{"formula": "Ba₂Hf₃Se₈", "sg": "C2/m, No. 12", "xc": "r2SCAN+rVV10 shifted to the HSE06 gap", "long-wavelength refractive index": 2.61, "electronic dielectric constant": 6.79, "RI at 589 nm": 3.01, "birefringence in the long-wavelength limit": 0.138, "optical birefringence at 589 nm": 0.447, "direct absorption onset at α = 1 μm⁻¹ [eV]": 2.16}
{"formula": "C₈H₁₃NO₂", "sg": "P2₁, No. 4", "xc": "r2SCAN+rVV10 shifted to the HSE06 gap", "long-wavelength refractive index": 1.59, "electronic dielectric constant": 2.53, "RI at 589 nm": 1.60, "birefringence in the long-wavelength limit": 0.135, "optical birefringence at 589 nm": 0.143, "Vd": 60}
{"formula": "AgHgI2", "sg": "P-1", "xc": "r2SCAN+rVV10 shifted to the HSE06 gap", "long-wavelength refractive index": 2.43, "electronic dielectric constant": 5.92, "RI at 589 nm": 2.65, "birefringence in the long-wavelength limit": 0.577, "optical birefringence at 589 nm": 0.819, "direct absorption onset at α = 1 μm⁻¹ [eV]": 2.86}
{"formula": "β-Be(OH)₂", "xc": "r2SCAN shifted to the HSE06 gap", "long-wavelength refractive index": 1.53, "electronic dielectric constant": 2.33, "RI at 589 nm": 1.53, "birefringence in the long-wavelength limit": 0.017, "optical birefringence at 589 nm": 0.016, "Vd": 90, "experimental value": "refractive index 1.544 (behoite (β), mean or single listed index)"}
{"formula": "C₁₆H₁₃N₃O", "sg": "Pc, No. 7", "xc": "r2SCAN+rVV10 shifted to the HSE06 gap", "long-wavelength refractive index": 1.87, "electronic dielectric constant": 3.48, "RI at 589 nm": 1.94, "birefringence in the long-wavelength limit": 0.211, "optical birefringence at 589 nm": 0.258, "Vd": 15}
{"formula": "PbMg(SO₄)₂", "sg": "C2/m, No. 12", "xc": "r2SCAN shifted to the HSE06 gap + spin-orbit coupling", "long-wavelength refractive index": 1.72, "electronic dielectric constant": 2.94, "RI at 589 nm": 1.74, "birefringence in the long-wavelength limit": 0.035, "optical birefringence at 589 nm": 0.036, "Vd": 46}
{"formula": "La3MoO7", "sg": "Cmcm", "xc": "r2SCAN+U shifted to the HSE06 gap", "long-wavelength refractive index": 2.22, "electronic dielectric constant": 4.95, "RI at 589 nm": 2.25, "birefringence in the long-wavelength limit": 0.062, "optical birefringence at 589 nm": 0.107, "direct absorption onset at α = 1 μm⁻¹ [eV]": 1.86}
{"formula": "Rb₂AgSc₃F₁₂", "sg": "R-3m, No. 166", "xc": "r2SCAN shifted to the HSE06 gap", "long-wavelength refractive index": 1.46, "electronic dielectric constant": 2.14, "RI at 589 nm": 1.47, "birefringence in the long-wavelength limit": 0.048, "optical birefringence at 589 nm": 0.051, "Vd": 72}
{"formula": "C4H10N2", "sg": "P21/c", "xc": "r2SCAN+rVV10 shifted to the HSE06 gap", "long-wavelength refractive index": 1.62, "electronic dielectric constant": 2.61, "RI at 589 nm": 1.63, "birefringence in the long-wavelength limit": 0.033, "optical birefringence at 589 nm": 0.037, "Vd": 58}
{"formula": "2H-MoTe2", "sg": "P63/mmc", "xc": "r2SCAN+rVV10 shifted to the HSE06 gap", "long-wavelength refractive index": 3.88, "electronic dielectric constant": 15.0, "RI at 589 nm": 4.94, "birefringence in the long-wavelength limit": 0.780, "optical birefringence at 589 nm": 1.218, "direct absorption onset at α = 1 μm⁻¹ [eV]": 1.40, "experimental value": "refractive index 4.84 (2H, at 1550 nm, in the basal plane, spectroscopic ellipsometry), electronic permittivity 20.3 (2H, in the basal plane, infrared reflectivity), size of the birefringence 1.54 (roughly, negative, for light of 1,550 nm, by spectroscopic ellipsometry, on exfoliated multilayer flakes)"}
{"formula": "Ba3Al2ZrO8", "sg": "P-3m1", "xc": "r2SCAN shifted to the HSE06 gap", "long-wavelength refractive index": 1.87, "electronic dielectric constant": 3.50, "RI at 589 nm": 1.90, "birefringence in the long-wavelength limit": 0.041, "optical birefringence at 589 nm": 0.043, "Vd": 41}
{"formula": "Ho2UN4", "sg": "Pbam", "xc": "r2SCAN shifted to the HSE06 gap", "long-wavelength refractive index": 2.73, "electronic dielectric constant": 7.47, "RI at 589 nm": 2.93, "birefringence in the long-wavelength limit": 0.075, "optical birefringence at 589 nm": 0.092, "direct absorption onset at α = 1 μm⁻¹ [eV]": 2.82}